DFT results

| formula | symmetry | case | lab value | method | remark | energy of formation [eV per atom] |
|---|---|---|---|---|---|---|
| PtTe | R$\bar{3}$m | - | - | rev-vdW-DF2 | - | -0.31 |
| HfZrGe$_2$O$_8$ | I$\bar{4}$m2 | - | - | MS2 | doubtful: it includes the strain energy of another functional's geometry | -2.61 |
| Ca$_2$ZrTiO$_6$ | C2/m | - | - | SevenNet-l3i5 (machine-learned potential) | - | -3.17 |
| HfZrSi$_2$O$_8$ | C222 | - | - | DFT-r2SCAN | - | -3.10 |
| Ta$_2$N | P$\bar{3}$m1 | - | Ta2N (phase not stated): formation enthalpy -270.9 kJ/mol (298 K) | DFT (LDA) | doubtful: it includes the strain energy of another functional's geometry | -1.06 |
| PtNiSi$_2$ | Pmn2$_1$ | - | - | PW91 | doubtful: it includes the strain energy of another functional's geometry | -0.55 |
| Ti$_3$AlN$_4$ | P3m1 | - | - | DFT-r2SCAN | - | -1.49 |
| NaBaIn3P4 | P-43m | - | - | rSCAN | doubtful: it includes the strain energy of another functional's geometry | -0.36 |
| ScAlB$_{10}$N$_{12}$ | Imm2 | - | - | PBE+D3(BJ) | - | -1.03 |
| W$_2$S$_3$O$_3$ | Fmmm | - | - | DFT-PBEsol | - | -1.04 |
| BaSrTiNbO6 | F-43m | - | - | MACE-MPA-0 (machine-learned potential) | - | -3.10 |
| KLaTi$_2$O$_6$ | I$\bar{4}$2m | - | - | DFT-PBEsol | - | -3.11 |
| rutile MgF$_2$ | P4$_2$/mnm | - | formation enthalpy -1120 kJ/mol (298 K) | DFT-r2SCAN | - | -3.88 |
| ZrS$_2$ | P2$_1$/c | - | ZrS2 (α, P-3m1): formation enthalpy -577.39 kJ/mol (298 K) | r²SCAN+D3(BJ) | - | -1.85 |
| HfTiW$_2$O$_8$ | P1 | - | - | DFT-PBEsol | - | -2.55 |
| Sc$_2$O$_3$ | P$\bar{3}$m1 | - | Sc2O3 (Ia-3): formation enthalpy -1908 kJ/mol (298 K, Kubaschewski thermochemical tables) | DFT-PBEsol | - | -3.55 |
| Pd$_2$Au$_3$Cu$_2$Si$_3$ | P2/m | - | - | DFT-PBE | doubtful: it includes the strain energy of another functional's geometry | -0.10 |
| ZnZr2NiIn | Cmmm | - | - | WC | doubtful: it includes the strain energy of another functional's geometry | -0.45 |
| Zn3P2 | Ia-3 | - | Zn3P2 (P42/nmc): formation enthalpy -38 kcal/mol (298 K) | rSCAN | doubtful: it includes the strain energy of another functional's geometry | -0.24 |
| Si2CGe | P3m1 | - | - | DFT-PBEsol | - | 0.33 |
| BiSbSeTe$_2$ | - | 2D sheet | - | PET-MAD-S 1.6 (machine-learned potential) | - | -0.27 |
| Li$_8$Ag$_4$Bi$_3$Sb | P$\bar{4}$3m | - | - | MACE-MPA-0 (machine-learned potential) | - | -0.39 |
| In$_4$GaSb$_5$ | Imm2 | - | - | DFT-PBEsol | - | -0.08 |
| La$_7$RuPdTe$_2$ | Cm | - | - | DFT-PBE | doubtful: it includes the strain energy of another functional's geometry | -0.71 |